Calculated properties

Q: What does MACE-MPA-0 (machine-learned potential) give for CoRh2Ru (space group R-3m)?
A: The elastic constant C44 is 126.5 GPa, the Poisson's ratio (Hill average) is 0.273, the longitudinal speed of sound in a polycrystal is 6.430 km/s, the transverse speed of sound in a polycrystal is 3.592 km/s and the elastic Debye temperature is 499.7 K.

Task: estimate the MACE-MPA-0 (machine-learned potential) result for AsPt3Y (space group I4mm).
Answer: elastic constant C44 27.48 GPa, Poisson's ratio (Hill average) 0.404, longitudinal speed of sound in a polycrystal 3.599 km/s, transverse speed of sound in a polycrystal 1.442 km/s and elastic Debye temperature 183.2 K

Task: estimate the MACE-MPA-0 (machine-learned potential) result for Pd4W (space group I4/m).
Answer: elastic constant C44 125.8 GPa, Poisson's ratio (Hill average) 0.324, longitudinal speed of sound in a polycrystal 4.956 km/s, transverse speed of sound in a polycrystal 2.530 km/s and elastic Debye temperature 340.3 K

Q: What does PET-MAD-S 1.6 (machine-learned potential) give for GeSc2Te4 (space group I-4)?
A: The elastic constant C44 is 6.31 GPa, the Poisson's ratio (Hill average) is 0.381, the longitudinal speed of sound in a polycrystal is 2.484 km/s, the transverse speed of sound in a polycrystal is 1.091 km/s and the elastic Debye temperature is 109.5 K.

Task: estimate the PET-OMat-S+D3(BJ) (machine-learned potential) result for Cd4AsSe2I (space group I-42m).
Answer: elastic constant C44 15.00 GPa, Poisson's ratio (Hill average) 0.373, longitudinal speed of sound in a polycrystal 3.173 km/s, transverse speed of sound in a polycrystal 1.429 km/s and elastic Debye temperature 152.8 K

Task: estimate the PET-OMAD-S (machine-learned potential) result for Al2CdSc (space group I4/mmm).
Answer: elastic constant C44 38.90 GPa, highest zone-centre vibration of the computed cell 302.6 cm⁻¹, Poisson's ratio (Hill average) 0.281, longitudinal speed of sound in a polycrystal 5.097 km/s, transverse speed of sound in a polycrystal 2.813 km/s and elastic Debye temperature 354.7 K

Q: What does EAM (force field) give for FeCoPdNi (space group P4mm)?
A: The elastic constant C44 is 100.4 GPa, the Poisson's ratio (Hill average) is 0.352, the longitudinal speed of sound in a polycrystal is 5.005 km/s, the transverse speed of sound in a polycrystal is 2.393 km/s and the elastic Debye temperature is 348.0 K.

Task: estimate the MACE-MPA-0 (machine-learned potential) result for ordered In0.5Al0.5Sb (space group P3m1).
Answer: elastic constant C44 18.25 GPa, Poisson's ratio (Hill average) 0.300, longitudinal speed of sound in a polycrystal 3.836 km/s, transverse speed of sound in a polycrystal 2.049 km/s and elastic Debye temperature 212.6 K

Q: What does MEAM (force field) give for AgZr5 (space group P4/mmm)?
A: The elastic constant C44 is 57.57 GPa, the Poisson's ratio (Hill average) is 0.327, the longitudinal speed of sound in a polycrystal is 4.617 km/s, the transverse speed of sound in a polycrystal is 2.343 km/s and the elastic Debye temperature is 277.9 K.

Task: estimate the MACE-MPA-0 (machine-learned potential) result for Al2MoTi3 (space group P-3m1).
Answer: elastic constant C44 58.85 GPa, Poisson's ratio (Hill average) 0.309, longitudinal speed of sound in a polycrystal 6.684 km/s, transverse speed of sound in a polycrystal 3.514 km/s and elastic Debye temperature 465.9 K

Task: estimate the PET-OMat-S (machine-learned potential) result for Br6KNaTe (space group P312).
Answer: elastic constant C44 3.61 GPa, Poisson's ratio (Hill average) 0.329, longitudinal speed of sound in a polycrystal 2.019 km/s, transverse speed of sound in a polycrystal 1.019 km/s and elastic Debye temperature 100.3 K

Q: What does PET-OMAD-S (machine-learned potential) give for AgGa2LaRh (space group P4/nmm)?
A: The elastic constant C44 is 18.03 GPa, the Poisson's ratio (Hill average) is 0.396, the longitudinal speed of sound in a polycrystal is 3.554 km/s, the transverse speed of sound in a polycrystal is 1.472 km/s and the elastic Debye temperature is 184.4 K.

Task: estimate the SevenNet-l3i5 (machine-learned potential) result for Rh3Sn4 (space group R-3m).
Answer: elastic constant C44 39.59 GPa, Poisson's ratio (Hill average) 0.409, longitudinal speed of sound in a polycrystal 3.959 km/s, transverse speed of sound in a polycrystal 1.554 km/s and elastic Debye temperature 191.2 K

Q: What does r2SCAN give for ordered Ba0.5Ca0.5P (space group P-6m2)?
A: The elastic constant C44 is 28.65 GPa, the Poisson's ratio (Hill average) is 0.249, the longitudinal speed of sound in a polycrystal is 4.972 km/s, the transverse speed of sound in a polycrystal is 2.873 km/s and the elastic Debye temperature is 308.6 K.

Q: What does PET-MAD-S 1.6 (machine-learned potential) give for AsAuN2V4 (space group P-6m2)?
A: The elastic constant C44 is 99.93 GPa, the Poisson's ratio (Hill average) is 0.329, the longitudinal speed of sound in a polycrystal is 5.589 km/s, the transverse speed of sound in a polycrystal is 2.824 km/s and the elastic Debye temperature is 412.1 K.

Q: What does r2SCAN give for BrCa2H3 (space group P-3m1)?
A: The elastic constant C44 is 30.16 GPa, the Poisson's ratio (Hill average) is 0.233, the longitudinal speed of sound in a polycrystal is 5.295 km/s, the transverse speed of sound in a polycrystal is 3.124 km/s and the elastic Debye temperature is 417.3 K.

Task: estimate the PET-OMAD-S (machine-learned potential) result for GeZr2 (space group P-62m).
Answer: elastic constant C44 63.30 GPa, Poisson's ratio (Hill average) 0.304, longitudinal speed of sound in a polycrystal 5.101 km/s, transverse speed of sound in a polycrystal 2.705 km/s and elastic Debye temperature 333.3 K

Q: What does PET-MAD-S 1.6 (machine-learned potential) give for Ta2Pd (space group P4/nmm)?
A: The elastic constant C44 is 85.26 GPa, the Poisson's ratio (Hill average) is 0.362, the longitudinal speed of sound in a polycrystal is 3.901 km/s, the transverse speed of sound in a polycrystal is 1.813 km/s and the elastic Debye temperature is 236.6 K.

Q: What does MEAM (force field) give for FePd8 (space group I4/mmm)?
A: The elastic constant C44 is 68.90 GPa, the Poisson's ratio (Hill average) is 0.381, the longitudinal speed of sound in a polycrystal is 4.649 km/s, the transverse speed of sound in a polycrystal is 2.040 km/s and the elastic Debye temperature is 281.1 K.

Q: What does MEAM (force field) give for VPd3 (space group P63/mmc)?
A: The elastic constant C44 is 51.17 GPa, the Poisson's ratio (Hill average) is 0.367, the longitudinal speed of sound in a polycrystal is 5.370 km/s, the transverse speed of sound in a polycrystal is 2.458 km/s and the elastic Debye temperature is 338.2 K.
Experiment gives VPd3 (I4/mmm) a longitudinal speed of sound of 5.137 km/s (polycrystal, ultrasonic) and a transverse speed of sound of 2.66 km/s (by ultrasonic measurement, on a polycrystal).

Q: What does PET-OMAD-S (machine-learned potential) give for Si2Ti2Zr (space group P4/mbm)?
A: The elastic constant C44 is 96.56 GPa, the highest zone-centre vibration of the computed cell is 433.4 cm⁻¹, the energy of mixing from Ti3Si2 and Zr3Si2 in the P4/mbm structure is 52.52 meV/atom, the Poisson's ratio (Hill average) is 0.210, the longitudinal speed of sound in a polycrystal is 7.130 km/s and the transverse speed of sound in a polycrystal is 4.319 km/s.

Task: estimate the PET-OMat-S (machine-learned potential) result for GeNi3Ru3Si2 (space group P-62m).
Answer: elastic constant C44 95.32 GPa, highest zone-centre vibration of the computed cell 411.4 cm⁻¹, Poisson's ratio (Hill average) 0.335, longitudinal speed of sound in a polycrystal 6.090 km/s, transverse speed of sound in a polycrystal 3.038 km/s and elastic Debye temperature 437.9 K

Task: estimate the MEAM (force field) result for CoFe5Mn2 (space group I4mm).
Answer: elastic constant C44 112.4 GPa, Poisson's ratio (Hill average) 0.315, longitudinal speed of sound in a polycrystal 5.791 km/s, transverse speed of sound in a polycrystal 3.008 km/s and elastic Debye temperature 441.5 K

Q: What does MACE-MPA-0 (machine-learned potential) give for CMn3Si (space group I4/mcm)?
A: The elastic constant C44 is 41.15 GPa, the highest zone-centre vibration of the computed cell is 553.7 cm⁻¹, the Poisson's ratio (Hill average) is 0.320, the longitudinal speed of sound in a polycrystal is 6.488 km/s, the transverse speed of sound in a polycrystal is 3.340 km/s and the elastic Debye temperature is 510.1 K.

Q: What does r2SCAN give for Cl2F2RbSc (space group P4/mmm)?
A: The elastic constant C44 is 14.99 GPa, the Poisson's ratio (Hill average) is 0.273, the longitudinal speed of sound in a polycrystal is 5.244 km/s, the transverse speed of sound in a polycrystal is 2.933 km/s and the elastic Debye temperature is 340.2 K.

Q: What does SevenNet-0 (machine-learned potential) give for Nb6Ta (space group I4/mmm)?
A: The elastic constant C44 is 0.43 GPa, the Poisson's ratio (Hill average) is 0.483, the longitudinal speed of sound in a polycrystal is 4.413 km/s, the transverse speed of sound in a polycrystal is 0.791 km/s and the elastic Debye temperature is 102.2 K.

Q: What does PET-MAD-S 1.6 (machine-learned potential) give for Ag4Ga3InZn4 (space group P3m1)?
A: The elastic constant C44 is 17.18 GPa, the highest zone-centre vibration of the computed cell is 188.7 cm⁻¹, the Poisson's ratio (Hill average) is 0.426, the longitudinal speed of sound in a polycrystal is 3.255 km/s, the transverse speed of sound in a polycrystal is 1.171 km/s and the elastic Debye temperature is 154.4 K.

Task: estimate the PET-MAD-S 1.6 (machine-learned potential) result for V4Ru4Ir5 (space group I4/m).
Answer: elastic constant C44 186.1 GPa, Poisson's ratio (Hill average) 0.298, longitudinal speed of sound in a polycrystal 5.466 km/s, transverse speed of sound in a polycrystal 2.930 km/s and elastic Debye temperature 406.2 K

Q: What does MACE-MPA-0 (machine-learned potential) give for HfNi9Ti8 (space group P31m)?
A: The elastic constant C44 is 20.19 GPa, the highest zone-centre vibration of the computed cell is 246.3 cm⁻¹, the energy of mixing from NiTi and NiHf in the P31m structure is 11.08 meV/atom, the Poisson's ratio (Hill average) is 0.415, the longitudinal speed of sound in a polycrystal is 4.815 km/s and the transverse speed of sound in a polycrystal is 1.832 km/s.

Task: estimate the r2SCAN result for SnGe2Si5 (space group P-42m).
Answer: elastic constant C44 70.03 GPa, Poisson's ratio (Hill average) 0.211, Vickers hardness (empirical estimate) 8.776 GPa, longitudinal speed of sound in a polycrystal 6.503 km/s, transverse speed of sound in a polycrystal 3.936 km/s and elastic Debye temperature 459.6 K

Task: estimate the PET-OMat-S (machine-learned potential) result for C2InPTi4 (space group P-6m2).
Answer: elastic constant C44 99.68 GPa, Poisson's ratio (Hill average) 0.224, longitudinal speed of sound in a polycrystal 7.022 km/s, transverse speed of sound in a polycrystal 4.189 km/s and elastic Debye temperature 573.9 K

Q: What does SevenNet-0 (machine-learned potential) give for AsO3Sc (space group R3m)?
A: The elastic constant C44 is 19.08 GPa, the Poisson's ratio (Hill average) is 0.346, the longitudinal speed of sound in a polycrystal is 5.519 km/s, the transverse speed of sound in a polycrystal is 2.680 km/s and the elastic Debye temperature is 364.0 K.